Computed values

crystal, space group, case, method, remark, result, experiment
Mg3Sb2As2P2, #35, 1 + 1 superlattice, DFT-r2SCAN, -, ΔHf -0.2 eV atom⁻¹, -
MoSTe, -, "2D sheet, two layers, parallel, S over a hollow", DFT-r2SCAN, doubtful, ionisation energy 3.4 eV, -
face-centered cubic Li, -, -, DFT (LDA), -, volume 18 Å3/atom, volume 21.35 Å³/atom (diffraction)
PtSSe, -, "sheet, two layers, turned 180°, Se over Se", DFT (LDA), -, calculated bandgap 0.6 eV, -
SnSb2Te4, -, "2D sheet, two layers, turned 180°, Te over Sb", DFT-PBE, doubtful, ionisation energy 4.7 eV, -
Mg3SSe2, #119, -, DFT-PBEsol, doubtful, direction-averaged hole mass mh (harmonic mean) 0.588 m_e, -
TiPdPtNiSi4, Pm, 1 + 1 superlattice, DFT-PBE, -, density 7.305 g/cm^3; average nearest-neighbor distance 2.425 Å; unit cell dimension a 5.515 Å; unit cell dimension b 3.495 Å; unit cell dimension c 6.136 Å; β angle of the conventional unit cell 90.87 degrees, -
CsRbCu2S4, #12, 2 + 2 superlattice, DFT-r2SCAN, -, volume 34 Å3/atom, -
TaVN2, Imm2, -, DFT-PBEsol, -, volume 10 Å3/atom, -
millerite (NiS), #160, -, DFT-r2SCAN, -, electronic DOS in a window of about ±0.4 eV centered on the Fermi energy 0.502 states/eV per atom, -
TaWS4, #187, -, DFT (LDA), -, electronic DOS in a window of about ±0.4 eV centered on the Fermi energy 0.333 states/eV per atom, -
TaVC, #156, -, DFT-PBE, -, ΔHf -0.5 eV atom⁻¹, -
WS2, -, "sheet, two layers, turned 180°, S over S", rev-vdW-DF2, -, ionisation energy 5.6 eV, -
Fe2TeSeS2, #6, 2 + 2 superlattice, DFT-PBEsol, -, density 6.783 g/cm^3; average nearest-neighbor distance 2.282 Å; unit cell dimension a 4.690 Å; unit cell dimension b 3.532 Å; unit cell dimension c 11.30 Å; β angle of the conventional unit cell 90.07 degrees, -
Pt3Se4Te2, -, 2D sheet, optB88-vdW, doubtful, electron work function 5.4 eV, -
AlGaAsSb, #6, 3 + 3 superlattice, PET-OMat-S (machine-learned potential), -, volume 27 Å3/atom, -